Computed values

At the rSCAN level, LiMgP in P4/nmm shows a calculated electronic band gap of 1.9 eV. Experiment gives LiMgP (F-43m) an optical gap of 2.43 eV (taken as a direct gap, at an unstated temperature). According to DFT-HSE06, h-scandium nitride has a calculated electronic band gap of 1.4 eV. Experiment gives ScN (Fm-3m) a band gap of 0.9 eV. According to DFT-PBEsol, ThCr2Si2-type BaPd2As2 in I4/mmm ((001)-plane biaxial strain: +3.6%, cell clamped out of plane) has a calculated electronic band gap of 0.0 eV. Experimentally, unstrained BaPd2As2 (I4/mmm) has a band gap of 0 eV (a metal, no gap). At the HSE06@PBE level, Na2LiF3 in P-3m1 ((0001) biaxial strain, ε = -1%) shows a calculated electronic band gap of 8.9 eV.